[PBEsol] B2 AlRh: V/N = 13.1 A^3/atom
[PET-OMat-S (machine-learned potential)] ordered Hf0.25Zr0.75O2 in No. 38: V/N = 11.5 A^3/atom
[PBE] delta-MoN in P63mc: V/N = 10.1 A^3/atom [experimental value: volume = 10.01 Å³/atom (diffraction)]
[PBEsol] FeCo in No. 166: V/N = 10.7 A^3/atom [experimental value: FeCo (Pm-3m): volume = 11.66 Å³/atom (diffraction)]